At the r2SCAN+U level, YCoF7 (P2_1/c) shows an E_f of -2.95 eV/atom.

According to r2SCAN+U, Sr2CoReO6 (P21/c) has an E_f of -2.43 eV/atom.

At the r2SCAN level, CaSi3 (I4/mmm) shows an E_f of -0.16 eV/atom.

According to r2SCAN, CrRhGa2 (Fm-3m) has an E_f of -0.41 eV/atom.

According to r2SCAN, YFe4Ni8 (I4/mmm) has an E_f of -0.11 eV/atom.

According to r2SCAN, tetragonal VIr has an E_f of -0.56 eV/atom.

At the r2SCAN+rVV10 level, Sr2LaZn2As4 (C2/m) shows an E_f of -1.11 eV/atom.

At the r2SCAN+U+rVV10 level, NiZrBr6 (P-31m) shows an E_f of -1.20 eV/atom.

According to r2SCAN, YRh4In (F-43m) has an E_f of -0.52 eV/atom.

At the r2SCAN level, CaO (P6_3/mmc) shows an E_f of -3.12 eV/atom. Measurements on CaO (NaCl type, Fm-3m) find a formation enthalpy of -635.5 kJ/mol, or -3.293 eV/atom.

According to r2SCAN+rVV10, Cs2NaEuCl6 (Fm-3m) has an E_f of -2.38 eV/atom.

At the r2SCAN level, Y2NiGa (P21/m) shows an E_f of -0.53 eV/atom.

According to r2SCAN, NbCo2Zn (Fm-3m) has an E_f of -0.18 eV/atom.

At the r2SCAN+rVV10 level, Ca2IBr3 (P-3m1) shows an E_f of -2.18 eV/atom.

At the r2SCAN+rVV10 level, CH4LaNaO7P2 (P2_1/c) shows an E_f of -2.03 eV/atom.

At the r2SCAN+rVV10 level, Rb3PaU2As6 (C2/m) shows an E_f of -0.87 eV/atom.

According to r2SCAN, MgZr2Zn (Cm) has an E_f of -0.08 eV/atom.

According to r2SCAN, Ca2ScMn6Si6 (I4/mmm) has an E_f of -0.49 eV/atom.

At the r2SCAN level, Ba3Ni2Zn (Pnma) shows an E_f of 0.03 eV/atom.

According to r2SCAN, Hf4MnFe3 (P4/mmm) has an E_f of -0.10 eV/atom.

According to r2SCAN+rVV10, Ba2MgAg3Sb4 (P-4m2) has an E_f of -0.67 eV/atom.

At the r2SCAN level, HfTi2Rh3 (P4/mmm) shows an E_f of -0.82 eV/atom.

At the r2SCAN+U level, Pb2ZnFeO6 (R3) shows an E_f of -1.31 eV/atom.

According to r2SCAN, BaNi5Si2 (Immm) has an E_f of -0.32 eV/atom.

According to r2SCAN+U+rVV10, CsAg2CrCl8 (P-1) has an E_f of -1.10 eV/atom.

At the r2SCAN level, BaCrS3 (P6_3/mmc) shows an E_f of -1.44 eV/atom.

At the r2SCAN+rVV10 level, K3ErBi2S6 (C2/m) shows an E_f of -1.37 eV/atom.

At the r2SCAN level, Ac2PaN4 (Pbam) shows an E_f of -1.46 eV/atom.

According to r2SCAN, CrNi3Ir (P2_1/m) has an E_f of 0.01 eV/atom.

At the r2SCAN level, BaSi (Pnma) shows an E_f of -0.52 eV/atom. Experimentally, BaSi (Cmcm) has a formation enthalpy of -100.2 kJ/mol (powder, Knudsen effusion vapour pressures).

According to r2SCAN+rVV10, C4H14ClErO9 (C2/c) has an E_f of -1.20 eV/atom.

According to r2SCAN, RhPd5Pt6 (Immm) has an E_f of -0.03 eV/atom.